Simulation summary

| compound | symmetry | case | method | remark | result | experiment |
|---|---|---|---|---|---|---|
| Al5SbAs4 | R3m | - | DFT-PBEsol | - | volume 24.1 Å³ per atom | - |
| lanthanum yttrium oxide (LaYO₃) | P3m1, no. 156 | - | DFT (LDA) | - | formation energy -3.86 eV per atom | - |
| Br1 Ga2 P1 | P4/mmm, no. 123 | - | SevenNet-0 (machine-learned potential) | - | volume 21.0 Å³ per atom | - |
| Hf1 O6 Pb2 Ti1 | Pmm2, no. 25 | - | DFT-PBEsol | - | lowest optical phonon at the zone centre (negative if imaginary) -45.80 cm⁻¹; mean electronic relative permittivity 6.581; long-wavelength refractive index (mean over directions) 2.565 | - |
| Cu6Ir3Pt | P-6m2 | at 6 GPa | DFT-PBEsol | - | lattice constant a 2.631 Å; lattice constant c 21.03 Å; density 15.19 g/cm³; mean distance to the nearest neighbour 2.541 Å; shortest distance from Cu to its first shell of neighbours 2.490 Å; longest distance from Cu to its first shell of neighbours 2.631 Å | - |
| marcasite-type RuP2 | Pnnm | +3% biaxial strain in the (100) plane, other dimensions held | DFT-PBEsol | without LO-TO splitting | highest zone-center phonon frequency 470 cm⁻¹ | - |
| Al1 B1 N2 | P4̄m2, no. 115 | +3.6% [100]/[001] shear strain | DFT-r2SCAN | - | computed smallest direct gap 3.602 eV | - |
| Ge1 O4 Sn1 | Pnc2, no. 30 | - | rigid-ion Morse (force field) | - | volume 10.6 Å³ per atom | - |
| ZnS | P63/mmc | - | DFT (LDA) | - | volume 15.8 Å³ per atom | ZnS (16-layer polytype, P63mc): volume 19.78 Å³/atom (diffraction) |
| molybdenum disulfide (MoS₂) | - | 2D slab, uniaxial strain of +1.6% in the sheet plane, transverse to the shortest primitive vector, no Poisson relaxation | non-SCC DFTB+LJ (tight binding) | - | lowest optical phonon at the zone centre (negative if imaginary) 478.9 cm⁻¹ | - |
| O6 Si2 Ti1 | C222, no. 21 | ε_[010] = -2.4%, uniaxial | DFT-PBEsol | - | computed band gap 4.14 eV | - |
| Bi1 Mg2 N4 Nb1 | I4̄m2, no. 119 | - | DFT-PBE | - | formation energy -0.48 eV per atom | - |
| fluorite-type platinum dialuminide | - | lattice parameters set to PtGa₂ values | DFT-r2SCAN | - | density of states within about 0.2 eV of the Fermi level 0.380 states/eV per atom; mean Fermi velocity 10.37 10⁵ m/s; shear modulus (Hill average) 44.17 GPa; Young's modulus (Hill average) 119.3 GPa; elastic constant C11 181.4 GPa; elastic constant C12 108.3 GPa | - |
| GaTe | - | sheet | PW91 | - | mean electron effective mass 0.29 electron masses | - |
| Al1 As4 B3 | Pmm2, no. 25 | - | WC | doubtful: the gap is so narrow that the bands may be crossed or inverted | computed band gap 0.04 eV | - |
| iron(II) chromate (FeCrO₄) | - | 2D slab | DFT-PBE | - | net magnetic moment 0.69 μB per atom | - |
| tetratantalum hafnium pentacarbide (HfTa₄C₅) | Immm, no. 71 | - | MACE-MPA-0 (machine-learned potential) | - | shear modulus (Hill average) 224.8 GPa; Young's modulus (Hill average) 558.8 GPa; Poisson's ratio (Hill average) 0.243; longitudinal speed of sound in a polycrystal 6.864 km/s; transverse speed of sound in a polycrystal 4.002 km/s; elastic Debye temperature 587.5 K | Ta0.8Hf0.2C (alloy, Fm-3m): Young's modulus 484 GPa (nanoindentation) |
| Ca1 Sn2 Ti2 | P4/nmm, no. 129 | - | DFT-PBE | doubtful: it includes the strain energy of another functional's geometry | formation energy -0.06 eV per atom | - |
| In6Ga6TeS2Se9 | P31m | +2.4% biaxial strain in the (0001) plane | PBE+D3(BJ) | - | lattice constant a 6.885 Å; lattice constant c 16.35 Å; density 4.971 g/cm³; mean distance to the nearest neighbour 2.575 Å; shortest distance from In to its first shell of neighbours 2.535 Å; longest distance from In to its first shell of neighbours 2.815 Å | - |
| Br2 F2 Ti1 | Cmmm, no. 65 | biaxially strained by -0.8% in the (010) plane | MACE-MPA-0+D3(BJ) (machine-learned potential) | - | energy relative to the unstrained cell 1.414 meV/atom; mean in-plane stress, positive in tension -1.143 GPa | - |
| Ti2TaNb2N5 | C2/m | +2% biaxial strain in the (010) plane | DFT-PBEsol | - | volume 10.3 Å³ per atom | - |
| 14H-silicon carbide | P3m1, no. 156 | biaxially strained by +0.5% in the (101̄0) plane | DFT-PBE | - | volume 10.6 Å³ per atom | unstrained SiC (P3m1): volume 10.35 Å³/atom (diffraction) |
| Ga1 In3 S2 Se2 | P3m1, no. 156 | +3% biaxial strain in (0001), no Poisson relaxation | DFT (LDA) | - | computed smallest direct gap 0.472 eV | - |
| γ′-Fe₄C | - | moments aligned ferromagnetically | revPBE | - | net magnetic moment 1.63 μB per atom | - |